Computed values

Formula; Space group; Theory; Average volume per atom [Å^3/atom]; observed
RuWNiCuAl4; No. 42; PET-OMat-S (machine-learned potential); 13.7; -
AlSiO3; P-31m; HSE06; 11.2; -
Zr3FeCu; No. 12; PBEsol; 17.8; -
VZn3Ga3; No. 166; HSEsol; 15.3; -
Au3In; No. 69; r2SCAN; 18.4; Au3In (Pmmn): volume 17.98 Å³/atom (diffraction)
SnGe3S6SeTe; No. 160; PBEsol; 21.3; -
CoNi3Ag2Al6; No. 107; r2SCAN; 13.1; -
CoPt3Ni3; No. 44; EAM (force field); 12.5; -